Calculated properties

Si2N2O (space group Cmc2_1, no. 36) by r2SCAN -> calculated electronic band gap 5.63 eV
InAs (space group Pa-3, no. 205) by HSE03 -> calculated electronic band gap 0.00 eV; vs expt.: InAs (sphalerite, F-43m): band gap = 0.36 eV (at Γ)
r-BN (space group R3m), sheet, 2 layers by rev-vdW-DF2 -> calculated electronic band gap 4.38 eV; vs expt.: BN (R3m): optical gap = 6.15 eV (film, 1 layer, 4 K, deep-UV reflectance contrast)
GaS (space group R-3m, no. 166) by LDA -> calculated electronic band gap 1.27 eV; vs expt.: GaS (3-layer polytype, R-3m): band gap = 2.55 eV (film, room-temperature photoluminescence)
IrNiSi2 (space group Pmn2_1, no. 31) by LDA -> calculated electronic band gap 0.00 eV
BiSb3Se2Te4 (space group Pm), sheet, 2 layers by HSE06@PBE -> calculated electronic band gap 0.67 eV
SrZrO3 (space group Imma, no. 74) by PBEsol -> calculated electronic band gap 3.57 eV
tetragonal BiOCl (space group P4/nmm), sheet, 2 layers by LDA -> calculated electronic band gap 2.54 eV; vs expt.: bulk BiOCl (layered tetragonal, P4/nmm): band gap = 3.3 eV (powder, diffuse reflectance)
Si2GeN4 (space group Fd-3m) by HSE06@PBE -> calculated electronic band gap 4.42 eV
Mn6MgInC2 (space group Fm-3m) by r2SCAN -> calculated electronic band gap 0.00 eV
Ge2NI (space group Pmn2_1, no. 31), nanosheet, 2 layers by HSE06@PBE -> calculated electronic band gap 1.31 eV
TiP-type ZrAs(11-20) slab (space group P6_3/mmc, no. 194), 7.6 Å film by LDA -> calculated electronic band gap 0.00 eV; vs expt.: bulk ZrAs (P63/mmc): band gap = 0 eV (metallic, no gap)
Mg2AsI (space group R3m, no. 160) by HSE06@PBE -> calculated electronic band gap 1.45 eV
Pb2HfTiO6 (space group Amm2) by r2SCAN -> calculated electronic band gap 2.67 eV
Sb2Se2Te (space group R3m, no. 160), nanosheet, 1 layer by rev-vdW-DF2 -> calculated electronic band gap 0.72 eV
diamond-cubic Ge(110) slab, 6.0 Å film, hydrogen-capped by PBEsol -> calculated electronic band gap 1.13 eV
BiSb3SeTe5 (space group Cm, no. 8) by PBE+D3(BJ) (remark: doubtful: the gap is so narrow that the bands may be crossed or inverted) -> calculated electronic band gap 0.09 eV
vacancy-ordered double perovskite Cs2SnCl6 by HSE06@PBE -> calculated electronic band gap 3.96 eV; vs expt.: optical gap = 4.53 eV (powder, diffuse reflectance)
Tl3TaSe4 (space group I-43m, no. 217) by HSE06@PBE -> calculated electronic band gap 2.68 eV
ordered WS1.5Se0.5 (space group Pm, no. 6), nanosheet, 1 layer by HSE06@PBE -> calculated electronic band gap 2.41 eV
InSbTe3, nanosheet by PBE0@PBE -> calculated electronic band gap 1.13 eV
CeFeCoP2 (space group I-4m2, no. 119) by PBEsol -> calculated electronic band gap 0.00 eV
Mg2GeO2Se2 (space group Cm, no. 8) by r2SCAN -> calculated electronic band gap 1.15 eV
Li2AgP (space group P63/mmc), (0001) surface, 3.8 Å film by PW91 -> calculated electronic band gap 0.00 eV
PtPdGeSi(010) slab (space group P2_1/m, no. 11), 7.2 Å film by r2SCAN -> calculated electronic band gap 0.00 eV
MgSiO3 (space group R32, no. 155) by HSE06@PBE -> calculated electronic band gap 6.79 eV; vs expt.: MgSiO3 (enstatite, Pbca): band gap = 8.8 eV (300 K, normal-incidence specular reflectance)
TiSnS2Te2, nanosheet by HSEsol -> calculated electronic band gap 0.00 eV
ordered Cd0.5Zn0.5Te, (11-20)-oriented slab, about 9 Å thick ({110} on the underlying cubic axes), with Se for the outermost Te by HSE06@PBE -> calculated electronic band gap 2.19 eV
ordered Hf0.5Zr0.5O2(010) slab (space group P2_1/m, no. 11), 5.4 Å film by PBE -> calculated electronic band gap 3.40 eV
chalcopyrite AgGaSe2(110) slab (space group I-42d, no. 122), 4.2 Å film by PBEsol+D3 -> calculated electronic band gap 2.27 eV; vs expt.: bulk AgGaSe2 (chalcopyrite, I-42d): band gap = 1.8 eV (298 K, direct)
CdTeMoO6 (space group P-42_1m, no. 113), nanosheet, 1 layer by PBE0@PBE -> calculated electronic band gap 5.46 eV; vs expt.: bulk CdTeMoO6 (tetragonal, P-421m): band gap = 3.59 eV
CaMgTe2 (space group P3m1), (11-20) surface, 11.8 Å film by HSE06 -> calculated electronic band gap 3.24 eV